Calculated properties

Q: What does rVV10 give for monoclinic Sn2Ge2SSe7 [Pm, no. 6]?
A: The lattice parameter along the a axis is 6.612 angstrom, the cell parameter along the b axis is 3.816 angstrom and the lattice constant c is 11.82 angstrom.

Q: What does HSE06 hybrid DFT give for substitutional Br on the F site (3-fold site) in monoclinic Rb3LuF6 [C2/m, no. 12] (1 in 18)?
A: The lattice parameter along the a axis is 11.70 angstrom, the cell parameter along the b axis is 6.615 angstrom, the lattice constant c is 6.753 angstrom, the d_avg (doped site to nearest atom) is 2.824 angstrom and the per-atom volume change ΔV/V0 is 4.878 %.

In the lab, Li8IrO6 (R-3) shows a = 5.415, c = 15.058 Å (X-ray diffraction).
Task: estimate the r2SCAN meta-GGA result for rhombohedral Li8IrO6 [R-3, no. 148].
Answer: lattice parameter along the a axis 5.387 angstrom and lattice constant c 14.91 angstrom

Q: What does HSE06 hybrid DFT give for orthorhombic magnesium sulfide [Pmmn, no. 59]?
A: The lattice parameter along the a axis is 4.042 angstrom, the cell parameter along the b axis is 12.39 angstrom and the lattice constant c is 5.872 angstrom.

Task: estimate the r2SCAN meta-GGA result for P substituting for O in Ba2LaTaO6 [R-3] (1 in 18).
Answer: lattice parameter along the a axis 6.141 angstrom, lattice constant c 15.28 angstrom, d_avg (doped site to nearest atom) 2.579 angstrom and per-atom volume change ΔV/V0 3.897 %

Task: estimate the r2SCAN meta-GGA result for Cd substituting for In in Hf3InN2 [P63/mmc] (1 in 6).
Answer: lattice parameter along the a axis 3.203 angstrom, lattice constant c 20.24 angstrom, average distance from the impurity site to the 12 nearest atoms 3.141 angstrom and per-atom volume change ΔV/V0 0.044 %

Task: estimate the DFT (PBEsol) result for Te substituting for Cl (site 1 of 2) in Cs2AgPbCl6 [I4/m] (1 in 18).
Answer: lattice parameter along the a axis 7.521 angstrom, lattice constant c 10.74 angstrom, average distance from the impurity site to the 2 nearest atoms 2.803 angstrom and per-atom volume change ΔV/V0 2.032 %

Q: What does r2SCAN meta-GGA give for monoclinic Ag7Cu2In3 [Pm, no. 6]?
A: The lattice parameter along the a axis is 4.976 angstrom, the cell parameter along the b axis is 9.413 angstrom and the lattice constant c is 5.122 angstrom.

Q: What does r2SCAN meta-GGA give for P substituting for Te in Cu3NiTe4 [P-43m] (1 in 16)?
A: The lattice parameter along the a axis is 5.742 angstrom, the average distance from the impurity site to the 4 nearest atoms is 2.196 angstrom and the per-atom volume change ΔV/V0 is -1.611 %.

Task: estimate the r2SCAN meta-GGA result for substitutional Bi on the Sb site in cubic RhZnSb [F-43m, no. 216] (1 in 8).
Answer: lattice parameter along the a axis 6.098 angstrom, average distance from the impurity site to the 4 nearest atoms 2.722 angstrom and per-atom volume change ΔV/V0 1.075 %

Task: estimate the r2SCAN meta-GGA result for rhombohedral SrSnH6 [R-3, no. 148].
Answer: lattice parameter along the a axis 6.890 angstrom, lattice constant c 6.664 angstrom, density 3.862 g cm⁻³, mean nearest-neighbour (NN) spacing 1.944 angstrom and mean separation ⟨d⟩ between tin and its 6 closest neighbors 1.854 angstrom

Q: What does r2SCAN meta-GGA give for tetragonal Ba2CuZnO4 [P4/mmm, no. 123]?
A: The lattice parameter along the a axis is 3.877 angstrom and the lattice constant c is 9.302 angstrom.

Task: estimate the r2SCAN meta-GGA result for MoNiSi [Pnma].
Answer: lattice parameter along the a axis 6.008 angstrom, cell parameter along the b axis 3.583 angstrom, lattice constant c 6.996 angstrom, density 8.058 g cm⁻³, mean nearest-neighbour (NN) spacing 2.362 angstrom and smallest interatomic separation 2.264 angstrom

Task: estimate the r2SCAN meta-GGA result for rhombohedral Sc4IrCu2In [R-3m, no. 166].
Answer: lattice parameter along the a axis 4.686 angstrom, lattice constant c 23.04 angstrom, density 6.981 g cm⁻³, mean nearest-neighbour (NN) spacing 2.766 angstrom and smallest interatomic separation 2.667 angstrom

Q: What does r2SCAN meta-GGA give for Be on a lattice site in bcc iron (1 in 32)?
A: The lattice parameter along the a axis is 2.852 angstrom, the average distance from the impurity site to the 8 nearest atoms is 2.434 angstrom and the per-atom volume change ΔV/V0 is -1.228 %.

Task: estimate the r2SCAN meta-GGA result for substitutional Sb on the Sn site in tetragonal SnGe3 [I-42d, no. 122] (1 in 8).
Answer: lattice parameter along the a axis 5.939 angstrom, lattice constant c 11.76 angstrom, average distance from the impurity site to the 4 nearest atoms 2.695 angstrom and per-atom volume change ΔV/V0 0.989 %

Task: estimate the r2SCAN meta-GGA result for substitutional Li on the Ru site in B2 ruthenium monosilicide (1 in 16).
Answer: lattice parameter along the a axis 2.910 angstrom, average distance from the impurity site to the 8 nearest atoms 2.494 angstrom and per-atom volume change ΔV/V0 -0.301 %

Q: What does r2SCAN meta-GGA give for substitutional P on the N site (site 2 of 3) in monoclinic Hf4Zr2CN5 [C2/m, no. 12] (1 in 15)?
A: The lattice parameter along the a axis is 5.650 angstrom, the cell parameter along the b axis is 9.797 angstrom, the lattice constant c is 5.645 angstrom, the average distance from the impurity site to the 6 nearest atoms is 2.436 angstrom and the per-atom volume change ΔV/V0 is 2.964 %.

Q: What does DFT (PBEsol) give for Cs3Li3As2 [R-3m]?
A: The lattice parameter along the a axis is 6.405 angstrom and the lattice constant c is 22.13 angstrom.

Q: What does r2SCAN meta-GGA give for substitutional Zn on the Cd site in monoclinic CdHg2STe2 [Cm, no. 8] (1 in 6)?
A: The lattice parameter along the a axis is 7.699 angstrom, the cell parameter along the b axis is 13.41 angstrom, the lattice constant c is 7.308 angstrom, the average distance from the impurity site to the 4 nearest atoms is 2.530 angstrom and the per-atom volume change ΔV/V0 is -1.288 %.

Experimentally, SrRh2P2 (I4/mmm) has a = 3.937, c = 11.715 Å (single crystal, 297.9 K, single-crystal X-ray diffraction).
Q: What does r2SCAN meta-GGA give for tetragonal SrRh2P2 [I4/mmm, no. 139]?
A: The lattice parameter along the a axis is 3.927 angstrom and the lattice constant c is 11.96 angstrom.

Q: What does HSE06 hybrid DFT give for orthorhombic MgCdZnTe3 [Imm2, no. 44]?
A: The lattice parameter along the a axis is 4.506 angstrom, the cell parameter along the b axis is 4.513 angstrom, the lattice constant c is 19.26 angstrom, the density is 4.959 g cm⁻³, the mean nearest-neighbour (NN) spacing is 2.744 angstrom and the smallest interatomic separation is 2.689 angstrom.

Task: estimate the r2SCAN meta-GGA result for tetragonal Ca6ZnAl [I4/mmm, no. 139].
Answer: lattice parameter along the a axis 5.333 angstrom, lattice constant c 19.04 angstrom, density 2.041 g cm⁻³, mean nearest-neighbour (NN) spacing 3.351 angstrom and smallest interatomic separation 3.211 angstrom

Task: estimate the DFT (PBEsol) result for cubic Ti6Al2C [Fm-3m, no. 225].
Answer: lattice parameter along the a axis 8.162 angstrom, density 4.314 g cm⁻³, mean nearest-neighbour (NN) spacing 2.263 angstrom and smallest interatomic separation 2.084 angstrom

Q: What does DFT (PBEsol) give for a thin (110)-oriented layer of Zr3NbPd2 (about 10 Å thick ({110} on the underlying cubic axes))?
A: The lattice parameter along the a axis is 4.767 angstrom, the cell parameter along the b axis is 9.770 angstrom, the mean nearest-neighbour (NN) spacing is 2.741 angstrom and the z_max − z_min of the atomic positions is 7.481 angstrom.

Task: estimate the r2SCAN meta-GGA result for substitutional Cd on the Zn site (site 6 of 6) in trigonal zinc oxide [P3m1, no. 156] (1 in 18).
Answer: lattice parameter along the a axis 3.248 angstrom, lattice constant c 15.78 angstrom, average distance from the impurity site to the 4 nearest atoms 2.165 angstrom and per-atom volume change ΔV/V0 1.819 %

Task: estimate the DFT (PBEsol) result for Ca substituting for Li (site 1 of 3) in Li3NpO4 [Fmmm] (1 in 12).
Answer: lattice parameter along the a axis 6.431 angstrom, cell parameter along the b axis 8.348 angstrom, lattice constant c 12.86 angstrom, average distance from the impurity site to the 6 nearest atoms 2.286 angstrom and per-atom volume change ΔV/V0 4.639 %

Q: What does r2SCAN meta-GGA give for substitutional Bi on the Sb site (4-fold site) in orthorhombic BaPdAgSb2 [Cmme, no. 67] (1 in 12)?
A: The lattice parameter along the a axis is 6.810 angstrom, the cell parameter along the b axis is 6.833 angstrom, the lattice constant c is 11.13 angstrom, the average distance from the impurity site to the 4 nearest atoms is 2.811 angstrom and the per-atom volume change ΔV/V0 is 0.670 %.

Q: What does r2SCAN meta-GGA give for Ni substituting for Al in MoAl12 [Im-3] (4.17% Ni)?
A: The lattice parameter along the a axis is 7.496 angstrom, the average distance from the impurity site to the 11 nearest atoms is 2.732 angstrom and the per-atom volume change ΔV/V0 is -1.575 %.

Task: estimate the DFT (PBEsol) result for tetragonal Pt2NiGa [P4/mmm, no. 123].
Answer: lattice parameter along the a axis 3.870 angstrom and lattice constant c 3.612 angstrom

Q: What does r2SCAN meta-GGA give for substitutional Hg on the Zn site (site 2 of 3) in monoclinic Mg3Cd2Zn3Se8 [Pm, no. 6] (1 in 6)?
A: The lattice parameter along the a axis is 7.256 angstrom, the cell parameter along the b axis is 4.179 angstrom, the lattice constant c is 13.88 angstrom, the average distance from the impurity site to the 4 nearest atoms is 2.674 angstrom and the per-atom volume change ΔV/V0 is 1.573 %.

Task: estimate the r2SCAN meta-GGA result for substitutional In on the Cd site (site 1 of 3) in monoclinic Cd3Hg5Se8 [Pm, no. 6] (1 in 6).
Answer: lattice parameter along the a axis 7.583 angstrom, cell parameter along the b axis 4.386 angstrom, lattice constant c 14.46 angstrom, average distance from the impurity site to the 4 nearest atoms 2.644 angstrom and per-atom volume change ΔV/V0 1.012 %